Simulation summary

Formula & Space group & System & Functional & Remark & Result & measured \\
\hline
PbSn$_{3}$S$_{4}$ & R$\bar{3}$m & - & DFT (PBE) & - & C$_{44}$ 44.96 GPa; Hill-averaged Poisson ratio 0.251; aggregate compressional wave velocity V$_{P}$ 4.152 km s⁻¹; speed of sound (shear waves, polycrystal) 2.393 km s⁻¹; elastic Debye temperature θ$_{D}$ 267.7 K & - \\
Ru$_{2}$GeSi & P2$_{1}$ & +0.8% uniaxial strain parallel to [010] & HSE06@PBE & doubtful: the step to a band edge, which was taken from another method's bands, may not hold here & computed minimum direct band gap 0.348 eV & unstrained RuSi0.5Ge0.5 (alloy, P213): band gap 0.2 eV (electrical transport) \\
Ga3AlO6 & Cm & -1.5% uniaxial strain along [001] & DFT (PBE) & - & electron effective mass 0.28 mₑ & - \\
NbMoS$_{4}$ & - & 2D form, biaxially strained in plane by -2% & MS2 & - & computed energy gap 0.0 eV & - \\
LaZrTaO6 & P312 & on the lattice of LaTiTaO6 & DFT (PBE) & - & mean NN distance 2.039 Å; average Zr-site bond length (6 nearest neighbors) 2.068 Å & - \\
Li2MnO2 & P-3m1 & - & rigid-ion Morse (force field) & - & V/N 9 Å^3/atom & volume 9.38 Å³/atom (diffraction) \\
Pb$_{4}$SSe$_{3}$ & Imma & - & SCAN & doubtful: it includes the strain energy of another functional's geometry & enthalpy of formation -0.6 eV per atom & - \\
GaAl$_{3}$P$_{4}$ & Cm & - & DFT (r2SCAN) & - & V/N 20 Å^3/atom & - \\
LaRh3Ga2 & P6/mmm & - & DFT (PBEsol) & doubtful: the k-mesh, or the interpolation on it, may be too coarse & electronic density of states near the Fermi level (within about 0.2 eV) 0.594 states/eV per atom & - \\
Hg3P2 & Pn-3m & - & DFT (PBEsol) & - & electronic density of states near the Fermi level (within about 0.2 eV) 0.378 states/eV per atom & - \\
w-BN & P6$_{3}$mc & (11$\bar{2}$0) in-plane biaxial strain of +1.6% & DFT (PBEsol) & - & cell length a 2.571 Å; cell length c 4.273 Å; crystal density 3.402 g/cm³; mean NN distance 1.566 Å; minimum first-shell coordination distance d$_{min}$ of N 1.566 Å; d$_{max}$ from N to its first coordination shell 1.601 Å & unstrained BN (wurtzite (B4), P63mc): a = 2.55, c = 4.215 Å (X-ray powder diffraction); unstrained BN (wurtzite, P63mc): density 3.48 g/cm³ (300 K) \\
Mo$_{6}$InSe$_{8}$ Chevrel phase & - & (0001) in-plane biaxial strain of +1% & PET-OMat-S (machine-learned potential) & - & V/N 22 Å^3/atom & - \\
LaTiAl$_{2}$O$_{6}$ & R32 & lattice parameters set to LaYAl$_{2}$O$_{6}$ values & DFT (r2SCAN) & - & magnetization M 0.1 μB/atom & - \\
VMoGe$_{4}$ & Pmc2$_{1}$ & - & PET-OMat-S (machine-learned potential) & - & V/N 16 Å^3/atom & - \\
Sc$_{5}$InN$_{6}$ & C2/m & (100) in-plane biaxial strain of -0.5% & DFT (r2SCAN) & - & computed energy gap 0.9 eV & - \\
Zn$_{2}$STe & P3m1 & - & DFT (PBE) & - & V/N 25 Å^3/atom & - \\
Cd$_{2}$Zn$_{6}$S$_{6}$TeSe & Pm & - & DFT (PBEsol) & - & V/N 22 Å^3/atom & - \\
orthorhombic MgSiN2 & Pna21 & - & DFT-LDA & - & V/N 10 Å^3/atom & - \\
AlB$_{4}$N$_{3}$As$_{2}$ & Cm & under 2 GPa & r2SCAN+D3(BJ) & - & V/N 13 Å^3/atom & - \\
AlBN$_{2}$ & Pmmn & under 4 GPa & rev-vdW-DF2 & - & cell length a 2.759 Å; unit-cell parameter b 5.082 Å; cell length c 5.059 Å; crystal density 3.081 g/cm³; mean NN distance 1.558 Å; minimum first-shell coordination distance d$_{min}$ of B 1.461 Å & - \\
HfSiC$_{2}$ & P3m1 & - & SevenNet-l3i5 (machine-learned potential) & - & enthalpy of formation -0.1 eV per atom & - \\
LaPd2Ge2 & I4/mmm & +2.25% shear strain between [100] and [001] & DFT (r2SCAN) & - & electronic density of states near the Fermi level (within about 0.2 eV) 0.508 states/eV per atom; elastic strain energy 1.644 meV atom⁻¹; σ$_{shear}$ 1.190 GPa & - \\
CaCdBr$_{4}$ & P2/m & - & PBE+D4 & - & enthalpy of formation -1.7 eV per atom & - \\
SnSiO$_{4}$ & P2$_{1}$/c & - & DFT (PBEsol) & - & directionally averaged hole effective mass (harmonic mean) 1.410 mₑ & - \\